crystal & symmetry & case & functional & remark & result & measured \\
\hline
AuTe2I & No. 51 & - & r2SCAN+rVV10 & - & calculated band gap 0.00 eV & - \\
ordered PbSe0.25Te0.75 & No. 166 & (0001) in-plane biaxial strain of +2.4% & GFN1-xTB (tight binding) & - & mean atomic volume 29.4 Å^3/atom & - \\
molybdenum & - & (001) in-plane biaxial strain of +1.5% & DFT (PBE) & - & mean atomic volume 16.1 Å^3/atom & unstrained Mo (Im-3m): volume 15.57 Å³/atom (diffraction) \\
SiTeO4 & No. 65 & - & DFT-LDA & doubtful: the gap is so narrow that the bands may be inverted & harmonic average of the effective mass of holes over crystal directions 0.475 m₀ & - \\
TiGeO4 & No. 216 & - & WC & - & mean atomic volume 22.6 Å^3/atom & - \\
yttrium indium gallium nitride YInGa4N6 & No. 8 & (010) in-plane biaxial strain of +3.6% & PET-MAD-S 1.6+D3(BJ) (machine-learned potential) & - & mean atomic volume 13.4 Å^3/atom & - \\
Ba3Si6N2O12 & No. 147 & - & r2SCAN meta-GGA & - & mean atomic volume 13.8 Å^3/atom & - \\
scandium tantalate & No. 14 & - & DFT (PBE) & - & mean atomic volume 12.0 Å^3/atom & - \\
magnesium lead bromide Mg2PbBr6 & - & 2D sheet & HSE06@PBE & - & VBM depth below vacuum 7.30 eV & - \\
gallium trichloride & - & 2D sheet & DFT (PBEsol) & - & ΔH_f -1.14 eV atom⁻¹ & - \\
LaScInBiO6 & No. 6 & - & MACE-MPA-0 (machine-learned potential) & - & mean atomic volume 15.2 Å^3/atom & - \\
BaSrTbTaO6 & No. 216 & - & SevenNet-l3i5 (machine-learned potential) & - & wavenumber of the lowest-lying optical phonon at the Brillouin zone centre (negative if imaginary) -145.9 cm-1 & - \\
germanium & - & - & DFT-LDA & - & bulk modulus B 73 GPa & bulk modulus 77 GPa (298 K) \\
niobium arsenide & No. 225 & - & r2SCAN meta-GGA & - & density of states N(E) averaged over approximately E_F ± 0.2 eV 0.866 states/eV per atom; average v_F 5.698 10⁵ m/s; E − E(I41md) 451.5 meV per atom & - \\
Ga3Te2S & No. 164 & P-3m1 ordered phase, 33% dissimilar pairs & r2SCAN meta-GGA & - & mean atomic volume 22.7 Å^3/atom & - \\
MgGeCSe & No. 160 & - & MACE-MPA-0 (machine-learned potential) & - & mean atomic volume 20.3 Å^3/atom & - \\
CdZn3Te4 & P3m1 & - & DFT (PBE) & - & calculated band gap 0.81 eV & - \\
Zr4NiP & P4/mcc & - & DFT (PBE) & - & ΔH_f -0.68 eV atom⁻¹ & - \\
potassium aluminum molybdate & No. 164 & (0001) in-plane biaxial strain of +2.4% & PET-OMat-S (machine-learned potential) & - & energy relative to the unstrained structure 9.064 meV per atom; half-trace of the in-plane stress tensor (compression negative) 3.569 GPa & - \\
Zr2RhAuSn2 & R3m & - & DFT (PBEsol) & - & bulk modulus B 133 GPa & - \\
yttrium scandium nitride YSc2N3 & No. 12 & (100) in-plane biaxial strain of +1% & GLLB-SC & - & calculated band gap 1.32 eV & - \\
ScNbO4 & P-4m2 & - & DFT (PBE) & doubtful: it includes the strain energy of another functional's geometry & ΔH_f -3.01 eV atom⁻¹ & - \\
bismuth vanadium sulfide BiVS4 & No. 10 & (100) in-plane biaxial strain of +1% & PBE+D3(BJ) & - & calculated band gap 0.00 eV & - \\
NaCl-type lanthanum monosulfide & - & - & DFT (PBEsol) & - & density of states N(E) averaged over approximately E_F ± 0.2 eV 0.541 states/eV per atom; average v_F 7.314 10⁵ m/s & - \\